Calculated properties

LDA gives SrSe₂ in I4/mmm a lowest optical phonon at the zone centre (negative if imaginary) of 27.56 cm⁻¹.

MACE-MPA-0 (machine-learned potential) predicts that PbTe in P6₃/mmc has a formation energy of -0.34 eV per atom. In the lab, PbTe (NaCl type (B1), Fm-3m) shows a formation enthalpy of -70.2 kJ/mol (298 K).

LDA gives face-centered cubic Rh a volume of 13.3 Å³ per atom. In the lab, Rh (Fm-3m) shows a volume of 13.75 Å³/atom (diffraction).

r2SCAN predicts that Mo₂Al₂CN₃ in P3m1 has a calculated band gap of 0.00 eV.

PBEsol predicts that AgAlTe2O8 in P2/c has a volume of 11.6 Å³ per atom.

PBEsol gives SiIn in I4̄m2 (at 1.5 gigapascals) a density of states within about 0.2 eV of the Fermi level of 0.464 states/eV per atom and a mean Fermi velocity of 10.54 10⁵ m/s.

vdW-DF2 predicts that Sc₃Al₂GaN₆ in Pmm2 (keeping the Sc₃Al₂InN₆ lattice) has an electron effective mass of 0.42 electron masses.

PET-MAD-S 1.6 (machine-learned potential) gives SrAg₂Si₂ in I4/mmm (under biaxial strain of +3% in the (001) plane) a lowest optical phonon at the zone centre (negative if imaginary) of 75.70 cm⁻¹.

r2SCAN gives ordered Ta₀.₅Nb₀.₅W in Pmmm (remark: doubtful: it includes the strain energy of another functional's geometry) a formation energy of -0.04 eV per atom.

r2SCAN predicts that SnSi₁₁ in P3m1 (under biaxial strain of -1.5% in the (0001) plane) has a volume of 20.6 Å³ per atom.

AM05 predicts that Li₂FeCoO₄ in I4̄m2 (remark: doubtful: it includes the strain energy of another functional's geometry) has a formation energy of -1.55 eV per atom.

PBEsol predicts that alpha-quartz GeO₂ in P3₂21 has a calculated smallest direct gap of 3.183 eV. When it is measured, the band gap is 6.6 eV (hexagonal, quartz type).

MACE-MPA-0 (machine-learned potential) predicts that Cr₃MnAs₄ in P2/m has a shear modulus (Hill average) of 52.32 GPa and a Young's modulus (Hill average) of 128.4 GPa.

MACE-MPA-0 (machine-learned potential) gives zinc-blende BP a Vickers hardness (empirical estimate) of 14.31 GPa, a longitudinal speed of sound in a polycrystal of 9.607 km/s, a transverse speed of sound in a polycrystal of 5.631 km/s and an elastic Debye temperature of 820.9 K. Experimentally, BP (F-43m) has a microindentation hardness of 32 GPa (sphalerite, 100 g load) and a Debye temperature of 1025 K (zincblende).

PBE+U gives β-CaCr₂O₄ a magnetic moment of 0.00 μB per atom.

PBE+D3(BJ) gives HfCl₄ in P2/c a volume of 27.3 Å³ per atom. In the lab, HfCl4 (P2/c) shows a volume of 27.35 Å³/atom (diffraction).

PBEsol gives CuLi2Sb in Fm-3m (on the lattice of NaLi2Sb) (remark: without LO-TO splitting) a highest zone-center phonon of 245 cm⁻¹.

r2SCAN predicts that ordered Si₀.₅Ge₂.₅N₄ in Pm (under biaxial strain of +0.8% in the (001) plane) has a lattice constant a of 8.030 Å, a lattice constant b of 3.076 Å, a lattice constant c of 7.959 Å, a density of 4.921 g/cm³, a mean distance to the nearest neighbour of 1.810 Å and a shortest distance from Si to its first shell of neighbours of 1.735 Å.

LDA predicts that wurtzite CdSe has a bulk modulus of 58 GPa. As measured, CdSe (P63mc) has a bulk modulus of 53 GPa (wurtzite).

PBE+U gives Cd3Cr4O6F6 in I-43m a lattice constant a of 8.857 Å.

HSE06 gives W2Sn3S5Se5 in P3m1 a calculated band gap of 0.00 eV.

PBEsol gives W2NiPt in Pmm2 a formation energy of -0.11 eV per atom.

WC gives wurtzite BeSe in P6₃mc a calculated smallest direct gap of 3.964 eV. In the lab, BeSe (zincblende, F-43m) shows a smallest direct gap of 5.5 eV (direct gap at zone centre).

LDA gives TiSi₂O₆ in C222 (keeping the Si₂GeO₆ lattice) a calculated band gap of 4.22 eV.